Calculated properties

Crystal & Symmetry & Case & Functional & Remark & Result & measured \\
\hline
CdGa3 & P4/mmm & - & PBEsol & - & atomic volume 18.8 Å^3/atom & - \\
Cs4AuCuAs2 & C2/m & -1.5% strain applied along the [100] axis & PBEsol & - & atomic volume 33.9 Å^3/atom & - \\
Co2ZnSn & Fm-3m & +1.6% isotropic strain within the (110) plane & PBEsol & - & DOS within ~0.2 eV of E_F 0.676 states/eV per atom; average Fermi velocity 2.972 10⁵ m/s; degree of spin polarisation around E_F 31.29 %; largest atomic spin magnetic moment 0.216 μB; strain-induced change in total energy 5.659 meV/atom; mean biaxial stress (tension positive) 4.310 GPa & - \\
Al3InAs4 & P-43m & at 3 GPa & r²SCAN & - & atomic volume 23.2 Å^3/atom & - \\
Ag3Cu5 & Cmmm & - & EAM (force field) & - & atomic volume 14.3 Å^3/atom & - \\
Ca2SnSe3 & P-3m1 & - & MACE-MPA-0 (machine-learned potential) & - & atomic volume 27.4 Å^3/atom & - \\
Mn4Ni4BiSb3 & P-43m & - & HSE06 & - & DOS within ~0.4 eV of E_F 0.279 states/eV per atom; largest atomic spin magnetic moment 4.316 μB & - \\
AuCu2Zn & P4/mmm & - & HISS & - & atomic volume 13.9 Å^3/atom & - \\
Na3AgBr3I & Pm-3m & - & PET-OMAD-S (machine-learned potential) & doubtful: the cell and its end members may not have kept one structure & mixing energy relative to Na4Br3I and Ag4Br3I in the Pm-3m structure 31.67 meV/atom & - \\
Tl4GeSb2Te & I-42m & - & PBEsol & without LO-TO splitting & highest phonon wavenumber at q = 0 (without LO–TO splitting) 194 cm⁻¹ & - \\
CuAu-I-type MnPd & - & - & SevenNet-l3i5 (machine-learned potential) & doubtful: it relaxed to a cell whose proportions differ from the given one's by over 8% & atomic volume 15.3 Å^3/atom & volume 14.84 Å³/atom (diffraction) \\
Ba3GeO5 & P-43m & - & rigid-ion Morse (force field) & - & longitudinal sound velocity v_l (polycrystalline) 4.167 km s⁻¹; shear sound speed (polycrystalline) 2.202 km s⁻¹; elastic Debye temperature θ_D 270.4 K & - \\
VZr2S6 & P-31m & - & BEEF-vdW & - & net spin moment 0.11 Bohr magnetons per atom & - \\
SnCdSe2 & P6_3mc & - & r2SCAN+rVV10 & - & formation enthalpy -0.48 eV/atom & - \\
B1 NaBr & - & -1% strain applied along the [110] axis & PBEsol & without LO-TO splitting & highest phonon wavenumber at q = 0 (without LO–TO splitting) 141 cm⁻¹ & NaBr (Fm-3m): highest zone-centre phonon 135 cm⁻¹ (film, far-infrared transmission) \\
Rh2ZnIn & P4/mmm & lattice fixed to that of Rh2ZnAl & r²SCAN & - & lowest zone-center optical phonon frequency (negative if imaginary) 170.0 cm⁻¹ & - \\
Pt6CdAg3 & Pm & - & PBEsol & - & DOS within ~0.2 eV of E_F 0.632 states/eV per atom & - \\
WRu2Cu & Pmmm & - & HSE06 & - & DOS within ~0.2 eV of E_F 0.314 states/eV per atom; average Fermi velocity 5.609 10⁵ m/s; shear modulus (VRH average) 126.4 GPa; Young's modulus (Voigt–Reuss–Hill average) 330.0 GPa; Hill-averaged Poisson ratio 0.305; longitudinal sound velocity v_l (polycrystalline) 5.738 km s⁻¹ & - \\
ZnPSeS2 & P-1 & - & r2SCAN+D3(BJ) & - & atomic volume 20.7 Å^3/atom & - \\
Ni2SnSb & P-6m2 & +2.4% isotropic strain within the (0001) plane & r²SCAN & - & electron-phonon resistivity at 300 K 7.6 μΩ·cm & - \\
BaSrCa2Zn & P4/mmm & - & r²SCAN & - & electron-phonon resistivity at 300 K 86.1 μΩ·cm & - \\
Sc2CS & R3m & +1% isotropic strain within the (0001) plane & r²SCAN & - & out-of-plane strain ε_⊥ for the (0001) orientation -0.357 % & - \\
In2Al2P3As & R3m & +1.5% isotropic strain within the (0001) plane & PBEsol & - & lowest zone-center optical phonon frequency (negative if imaginary) 40.26 cm⁻¹ & - \\
CaMgScIn & F-43m & - & SOGGA & - & lowest zone-center optical phonon frequency (negative if imaginary) 127.8 cm⁻¹ & - \\